Experimentally, IrSn4 (I41/acd) has a band gap of 0 eV (a metal, no gap). When α-IrSn4 is calculated with r2SCAN meta-GGA, the calculated band gap is 0.00 eV.